Task: estimate the PBEsol result for OsKCsO4 (space group I-4).
Answer: average volume per atom 25 Å³/atom

Task: estimate the optB88-vdW result for Sr2PtGe (space group R3m).
Answer: average volume per atom 34 Å³/atom

Task: estimate the PBEsol result for MnK2F5 (space group P4/mmm) (remark: not the ground state).
Answer: average volume per atom 17 Å³/atom

Q: What does SevenNet-0 (machine-learned potential) give for TiSe (space group Pnma) (-1.2% biaxial strain in the (001) plane)?
A: The average volume per atom is 17 Å³/atom.
In experiments on unstrained TiSe (Pnma), the volume is 17.56 Å³/atom (diffraction).

Task: estimate the PET-MAD-S 1.6 (machine-learned potential) result for WTi2Zr (space group P4/mmm).
Answer: average volume per atom 18 Å³/atom

Task: estimate the PBEsol result for SmOCl (space group R-3m).
Answer: average volume per atom 21 Å³/atom
When SmOCl (P4/nmm) is measured, the volume is 17.76 Å³/atom (diffraction).

Task: estimate the r2SCAN+D3(BJ) result for UN2O4Br4 (space group P-1).
Answer: average volume per atom 23 Å³/atom

Task: estimate the MACE-MPA-0 (machine-learned potential) result for In2Sc3Ga2As7 (space group I4mm).
Answer: average volume per atom 21 Å³/atom

Q: What does SevenNet-0 (machine-learned potential) give for FeMo3V4 (space group P4/mmm)?
A: The average volume per atom is 14 Å³/atom.

Task: estimate the HSE06 result for LiNbO3-type TiMgO3 (space group R3c) (+0.75% uniaxial strain along [1-100]).
Answer: average volume per atom 10 Å³/atom
In experiments on unstrained TiMgO3 (R-3), the volume is 10.26 Å³/atom (diffraction).

Q: What does r2SCAN give for Co5Ni2RhRu2 (space group R-3m)?
A: The average volume per atom is 12 Å³/atom.

Q: What does PET-OMat-S (machine-learned potential) give for ordered SnS0.75Te0.25 (space group C2/c)?
A: The average volume per atom is 28 Å³/atom.

Task: estimate the r2SCAN+D3(BJ) result for He (space group P6_3/mmc) (at 1.5 GPa).
Answer: average volume per atom 11 Å³/atom

Q: What does AM05 give for Mn2CSb (space group P6_3/mmc)?
A: The average volume per atom is 13 Å³/atom.

Task: estimate the r2SCAN result for Ba2Zn7Al (space group P-4m2).
Answer: average volume per atom 22 Å³/atom

Q: What does MACE-MPA-0 (machine-learned potential) give for ZrAgP2 (space group P4/nmm)?
A: The average volume per atom is 17 Å³/atom.